Calculated properties

* Ba4Al2TaNbO12 in I4/mmm: MACE-MPA-0 (machine-learned potential) volume 13 Å³/atom
* MgZnO2 in R-3m, neutral Mg_Zn center, 52 atoms per supercell: HSE06 hybrid DFT calculated widest gap near the Fermi level 4.559 eV, calculated gap between filled and empty levels 4.559 eV; vs measured: Mg0.5Zn0.5O (alloy): band gap 4.5 eV (film)
* YAlO3 (yttrium monoaluminate) in R32, neutral Vac_O center (next to 2 Al and 2 Y), 40-atom supercell, elemental reference states: optB88-vdW (remark: doubtful: it includes the strain energy of another functional's geometry) defect formation energy 7.0 eV
* Mg2SSe in R-3m, neutral Vac_Mg center, 28-atom supercell, elemental reference states: PW91 (remark: doubtful: it includes the strain energy of another functional's geometry) defect formation energy 4.3 eV
* CdHg3STe3 in Pmm2: MACE-MPA-0 (machine-learned potential) shear modulus (Hill average) 13.51 GPa, Young's modulus (Hill average) 36.10 GPa, Poisson's ratio (Hill average) 0.336, longitudinal speed of sound in a polycrystal 2.832 km/s, transverse speed of sound in a polycrystal 1.408 km/s, elastic Debye temperature 144.7 K
* ZnIn2 in I4/mcm, (101) surface, 6.3 Å film: GGA-PBEsol mean distance to the nearest neighbour 2.785 Å, distance between the film's outermost nuclei 4.977 Å, shortest distance between two atoms 2.612 Å
* Ca2MgPbGe2 in P-4m2: r2SCAN meta-GGA density of states within about 0.4 eV of the Fermi level 0.376 states/eV per atom, energy of mixing from CaMgGe and CaPbGe in the F-43m structure 26.30 meV/atom
* KO3Cl, (010) film, about 11 Å thick, with Se for the outermost O: PBEsol+D3(BJ) ionization energy 5.9 eV
* brucite-type H2FeO2, isolated sheet, 3-layer stack: rev-vdW-DF2 height between the outermost atoms 13.47 Å, mean spacing of the layers 4.663 Å
* Si5C3 in P-43m, neutral C_i center, supercell size: 32 atoms, chemical potential limit: C-rich: PBE+D3 (remark: doubtful: it includes the strain energy of another functional's geometry) defect formation energy 1.8 eV
* BiSbSe2Te in Cm, Cl substituting for Se (site 1 of 4), 1 in 12: DFT-LDA calculated widest gap near the Fermi level 0.355 eV, calculated gap between filled and empty levels 0.000 eV; vs measured: undoped BiSbSe2Te (tetradymite solid solution, R-3m): band gap 0.3 eV (77 K, scanning tunneling spectroscopy)
* monteponite (cadmium monoxide): r²SCAN+D3(BJ) (remark: doubtful: the gap is so narrow that the bands may be crossed or inverted) calculated band gap 0.1 eV; vs measured: optical gap 2.3 eV (undoped)